## CaBeSi (space group P63/mmc)
anisotropic Eliashberg theory in PBEsol results
anisotropic Eliashberg T_c: 0.0 K

## Ca2NH (dicalcium nitride hydride) (space group R-3m)
r2SCAN results
density: 2.48 g/cm³
energy relative to competing phases: -49 meV per atom
atomisation energy per atom: 3.77 eV per atom

## LiMg2N4Tc (space group Pna21)
r2SCAN results
computed Kane energy parameter of the lowest vertical band-to-band transition: 0.30 eV

## LiS2Sb (space group C2/m)
r²SCAN+rVV10 results
frequency of the lowest-lying optic mode at the zone centre: 43 cm⁻¹
max. Gamma-point phonon frequency (incl. LO/TO splitting): 449 cm⁻¹

## CuPbS3Y (space group Cmcm)
r²SCAN+rVV10 results
frequency of the lowest-lying optic mode at the zone centre: 16 cm⁻¹
max. Gamma-point phonon frequency (incl. LO/TO splitting): 318 cm⁻¹

## O5TeTlV (space group Cc)
r2SCAN results
net spin moment: 0.0 Bohr magnetons per atom

## SbSBr (space group Pnma)
r²SCAN+D4 results
computed Kane energy parameter of the lowest vertical band-to-band transition: 0.25 eV

## Tm4Pt17Al3 (space group Cm)
r2SCAN results
cell volume per atom: 16 Å³ per atom

## RbPH2 (space group P21/m)
HSE06 results
net spin moment: 0.0 Bohr magnetons per atom

## Pd5Th3 (space group P-62m)
r²SCAN+rVV10 results
net spin moment: 0.0 Bohr magnetons per atom

## Ca3Sb2I6 (space group R-3m)
r²SCAN, averaged at 300 K results
average effective mass of holes: 2.61 m_e

## γ-ammonium bromide (space group P4/nmm)
r²SCAN+D4 results
formation energy from the elements: -0.6 eV per atom
experiment: NH4Br (solid, Pm-3m): formation enthalpy -270.8 kJ/mol (298 K)

## schafarzikite (FeO4Sb2)
r2SCAN results
cell volume per atom: 16 Å³ per atom
experiment: volume 15.58 Å³/atom (diffraction)

## LiPbO(OH) (space group P4/nmm)
rev-vdW-DF2 results
cell volume per atom: 12 Å³ per atom

## ordered K0.5Li0.5Br (space group R-3m)
r²SCAN+rVV10 results
net spin moment: 0.0 Bohr magnetons per atom

## LiCo2Ge (space group Fm-3m), compare: mixture
PBEsol against the same mixture results
PBEsol energy relative to the mixture of competing phases: -2 meV per atom

## Na2BeI4 (space group P21)
r2SCAN results
cell volume per atom: 36 Å³ per atom

## PbGeTeO6 (space group P312)
HSE06 results
computed minimum direct band gap: 3.87 eV

## Ag2Ga2Se3S (space group C2)
r2SCAN results
m_e*: 0.13 m_e

## AlCl6Cs3 (space group Fm-3m)
HSE06 results
computed band gap: 5.9 eV

## ordered MgHf0.5Ti0.5O3 (space group R3)
HSE06 results
computed band gap: 5.4 eV

## BaSSn2Te2 (space group Imm2), start: r²SCAN
GW (G0W0 from r²SCAN) results
computed band gap: 0.8 eV

## ZnTe (space group F-43m)
r2SCAN results
formation energy from the elements: -0.6 eV per atom
experiment: formation enthalpy -28.1 kcal/mol (298 K)

## ordered Ga0.25Al0.75N (space group Pm)
a calculation of effective masses (r²SCAN on HSE06's structure, without spin-orbit coupling) results
averaged hole mass from the r2SCAN meta-GGA: 1.68 m_e
conduction-band density of states effective mass: 0.29 m_e
electron effective mass in the lightest direction: 0.29 m_e
effective electron mass m_n* in the direction of largest mass: 0.31 m_e
energy separation to the next conduction band at the CBM: 2.08 eV
density of states effective mass of holes m_dh: 2.67 m_e